| Compound | Space group | Functional | Result | experiment |
|---|---|---|---|---|
| monoclinic CuV2Te4 | Pm, monoclinic | r2SCAN | V/N 25 A^3/atom | - |
| C18H10Cl2N2O | P-1 | r2SCAN+rVV10 | electron occupation of the 2p subshell per carbon atom 2.7; barycentre of the filled part of the C 2p band referenced to the valence band edge Ev -4.64 eV; electron occupation of the 1s subshell per hydrogen atom 0.7; barycentre of the filled part of the H 1s band referenced to the valence band edge Ev -5.52 eV; electron occupation of the 2p subshell per oxygen atom 4.6; barycentre of the filled part of the O 2p band referenced to the valence band edge Ev -3.04 eV | - |
| orthorhombic LaAg10Al2 | Fmmm, orthorhombic | r2SCAN | maximum ρλ over the transport axes 20.7 ×10⁻¹⁶ Ω m² | - |
| monoclinic La8Mg2Al | C2/m, monoclinic | r2SCAN | ħω_p (intraband, unscreened) 2.38 eV; smallest eigenvalue of the unscreened plasma frequency tensor 2.06 eV; energy of the lowest-lying plasmon 10.46 eV; Q_LSP (−ε′/ε″) at 633 nm 0.51; solar absorptance αs (opaque) 33 %; VLT (10 nm film) 21 % | - |
| CsTb2Ag3Se5 | Cmcm | r2SCAN+rVV10 | V/N 26 A^3/atom | volume 26.14 Å³/atom (diffraction) |
| orthorhombic Hf3C2 | Fddd, orthorhombic | r2SCAN | Fermi-level density of states g(EF) in the presence of SOC 0.28 per eV per atom; SOC-corrected cohesive energy 7.59 eV/atom | - |
| Cs2SbCl7 | Fm-3m | r2SCAN+rVV10 | electron band mass 0.33 m0 | - |
| monoclinic MnV3O8 | C2, monoclinic | r2SCAN+U shifted to the HSE06 gap | long-wavelength refractive index 1.84; high-frequency relative permittivity 3.39; index of refraction at 589 nm 2.02; optical birefringence (λ → ∞) 0.025; 589 nm birefringence 0.039; photon energy hν at the 1 per micron onset of direct absorption 2.32 eV | - |
| Ti4ZnIn3 | P4/mmm | r2SCAN | electron occupation of the 5p subshell per indium atom 2.5; indium 5p band centre (filled states only, Fermi level at zero) -3.23 eV | - |
| monoclinic KMnF4 | P2_1/c, monoclinic | r2SCAN+U | convex hull distance ΔE_hull 0.0 meV per atom; ρ 3.31 g/cc | - |
| orthorhombic Fe3NiP2 | Pmc2_1, orthorhombic | r2SCAN | nearest-neighbour Fe–P distance 2.14 Å; nearest-neighbour Ni–P distance 2.30 Å | - |
| Mg4Sb2N | I4/mmm | r2SCAN | elastic shear modulus 23.3 GPa; Young modulus 62.7 GPa; transverse contraction ratio 0.34; ρ 4.35 g/cc; bulk modulus B 67.2 GPa; universal anisotropy 2.0 | - |